Computed values

Compound & Symmetry & Case & measured & Functional & K$_0$ [GPa] \\
\hline
orthorhombic ZnCdBr$_2$I$_2$ & Pmm2, orthorhombic & - & - & PET-OMAD-S+D3(BJ) (machine-learned potential) & 20 \\
zincblende SnGe & - & - & - & revTPSS & 52 \\
wurtzite CdSe & - & - & bulk modulus = 55 GPa & PBE & 45 \\
wurtzite AlAs & P6$_3$mc, hexagonal & constrained to the GaAs lattice & unstrained AlAs (zincblende, F-43m): bulk modulus = 77 GPa & WC & 72 \\
hexagonal PdCo$_3$ & P$\bar{6}$m2, hexagonal & - & - & EAM (force field) & 178 \\
c-ZrO$_2$ & - & - & ZrO2 (cubic, Fm-3m): bulk modulus = 239 GPa (film, nanostructure, nanocrystalline, 5-10 nm grains, stabilizer-free, derived from indentation, nanoindentation) & PBEsol & 254 \\
InP & P63/mmc & - & InP (zincblende, F-43m): bulk modulus = 71.1 GPa (single crystal, 300 K, from measured elastic constants, ultrasonic wave velocities) & GFN1-xTB (tight binding) & 92 \\
rhombohedral La$_2$Se$_3$ & R$\bar{3}$m, rhombohedral & - & - & PBE+D3(BJ) & 30 \\
α-GeTe & R3m & - & bulk modulus = 36.7 GPa (resonant ultrasound spectroscopy at room temperature) & PET-OMat-S (machine-learned potential) & 29 \\
tetragonal In$_3$PSb$_2$ & I$\bar{4}$m2, tetragonal & - & - & PBE & 42 \\
rhombohedral BiSb$_3$Se$_3$Te$_3$ & R3m, rhombohedral & - & - & SevenNet-0+D3(BJ) (machine-learned potential) & 43 \\
tetragonal Al$_2$GaSb$_3$ & I$\bar{4}$m2, tetragonal & - & - & r2SCAN & 55 \\